Simulation summary

wurtzite aluminum arsenide (P6₃mc), -1.2% uniaxial strain along [0001]; PET-MAD-S 1.6 (machine-learned potential); volume: 22.8 Å³ per atom; vs experiment: unstrained AlAs (F-43m): volume = 22.67 Å³/atom (diffraction)
orthorhombic VMoN (Imma); hybrid DFT (HSE06); volume: 10.9 Å³ per atom
monoclinic ordered Cd₀.₇₅Zn₀.₂₅Se₀.₇₅Te₀.₂₅ (Cm), -1.5% uniaxial strain along [100]; Stillinger-Weber (force field); volume: 27.7 Å³ per atom
trigonal InSnSb (P3m1), -0.75% uniaxial strain along [0001]; OFR2; volume: 28.4 Å³ per atom